Computed values

Q: What does r2SCAN give for rhombohedral Zn4BeS3Te2 (space group R3m, rhombohedral) (under biaxial strain of -1% in the (10-10) plane)?
A: The atomic volume is 21.8 Å^3/atom.

Task: estimate the HSE06 result for monoclinic CrNb6 (space group C2/m, monoclinic) (uniaxially strained by +1% along [100]).
Answer: lowest ω_opt(Γ) (< 0 if imaginary) 84.19 cm⁻¹

Q: What does HSE06 give for monoclinic Zn3AgKO4 (space group Cm, monoclinic) (under biaxial strain of +1.6% in the (010) plane)?
A: The unit cell dimension a is 12.18 Å, the cell parameter along the b axis is 3.289 Å, the unit-cell edge length c is 8.606 Å, the D_calc is 5.371 g/cc, the mean NN distance is 2.066 Å and the shortest Ag–neighbor distance in the first coordination shell is 2.221 Å.

Task: estimate the HSE12s result for tetragonal CuPt2Co (space group P4/mmm, tetragonal).
Answer: magnetization M 0.74 μ_B/atom

Task: estimate the r²SCAN-L result for L10 iron platinum (space group P4/mmm, tetragonal).
Answer: density of states within about 0.2 eV of the Fermi energy 0.651 states/eV per atom, mean Fermi velocity ⟨v_F⟩ 5.129 10⁵ m/s, spin polarization near the Fermi level -45.34 % and largest local magnetic moment (spin contribution) 3.025 μ_B
Experimentally, FePt (P4/mmm) has an ordered moment of 2.8 μB (for Fe, by neutron diffraction, on a bulk sample).

Task: estimate the r²SCAN-L result for CoNi5 (space group P4/mmm).
Answer: atomic volume 10.7 Å^3/atom

Task: estimate the LDA result for Ti4Zn (space group I4/mmm) (+2.4% biaxial strain in the (100) plane).
Answer: density of states within about 0.2 eV of the Fermi energy 1.320 states/eV per atom

Task: estimate the PBEsol result for tetragonal AgCo2MnN (space group P4/mmm, tetragonal) (remark: without LO-TO splitting).
Answer: highest-frequency Γ mode without LO–TO splitting 550 cm⁻¹

Task: estimate the HSE06 result for monoclinic ordered Ba2Si0.75Ge0.25O4 (space group Pm, monoclinic).
Answer: highest phonon frequency at q = 0 for the cell used in the calculation 931.2 cm⁻¹ and formation energy referenced to the Pnma phases of Ba2SiO4 and Ba2GeO4 2.117 meV per atom

Q: What does r2SCAN give for rhombohedral CuAlRu2 (space group R-3m, rhombohedral)?
A: The density of states within about 0.2 eV of the Fermi energy is 0.939 states/eV per atom and the mean Fermi velocity ⟨v_F⟩ is 2.672 10⁵ m/s.

Task: estimate the r²SCAN+rVV10 result for omega-Nb (space group P6/mmm) (-1.5% uniaxial strain along [1-100]).
Answer: atomic volume 18.4 Å^3/atom
When unstrained Nb (Im-3m) is measured, the volume is 17.98 Å³/atom (diffraction).

Q: What does mBEEF give for SrCa2As2 (space group P-3m1)?
A: The atomic volume is 31.2 Å^3/atom.

Q: What does HISS give for monoclinic Ni2Mo3 (space group C2/m, monoclinic)?
A: The density of states within about 0.2 eV of the Fermi energy is 0.365 states/eV per atom.

Task: estimate the r2SCAN result for cubic Zn2AgHf (space group Fm-3m, cubic) (remark: without LO-TO splitting).
Answer: highest-frequency Γ mode without LO–TO splitting 187 cm⁻¹

Task: estimate the PBEsol result for monoclinic SnCdNa2S3Se (space group Cm, monoclinic).
Answer: B_0 34 GPa

Task: estimate the AM05 result for monoclinic barium indate (space group C2/m, monoclinic) (remark: doubtful).
Answer: directional harmonic mean hole mass ⟨1/m_h*⟩⁻¹ 1.429 m_e

Task: estimate the r2SCAN result for NiPtBi2 (space group P-3m1).
Answer: unit cell dimension a 4.282 Å, unit-cell edge length c 5.327 Å, D_calc 13.19 g/cc and mean NN distance 2.718 Å

Task: estimate the mBEEF result for rhombohedral ZnBeSTe (space group R3m, rhombohedral) (uniaxially strained by +0.8% along [0001]).
Answer: atomic volume 21.3 Å^3/atom

Q: What does HSE06 give for cubic RhRbCs2Cl6 (space group Fm-3m, cubic) (+1.5% [110]/[001] shear strain)?
A: The calculated lowest direct bandgap is 3.509 eV.

Task: estimate the PET-OMat-S (machine-learned potential) result for PdGa (space group Pm-3m).
Answer: atomic volume 15.1 Å^3/atom
Experiment gives PdGa (P213) a volume of 14.68 Å³/atom (295 K, diffraction).

Q: What does PBEsol give for rhombohedral TiAg2Cl6 (space group R-3, rhombohedral)?
A: The C33 is 39.33 GPa, the C44 is 7.33 GPa, the Poisson's ratio (Hill) is 0.327, the v_L (polycrystal) is 2.648 km/s, the transverse wave speed c_T in a polycrystalline solid is 1.344 km/s and the θ_D from the mean sound velocity is 158.3 K.

Task: estimate the PBEsol result for TaNbGe (space group Fmmm).
Answer: density of states within about 0.2 eV of the Fermi energy 0.632 states/eV per atom

Q: What does r²SCAN-L give for tetragonal CuAgYSi2 (space group I-4m2, tetragonal)?
A: The calculated bandgap energy is 0.00 eV.

Q: What does LAK give for C54 Al2Ru?
A: The atomic volume is 14.0 Å^3/atom.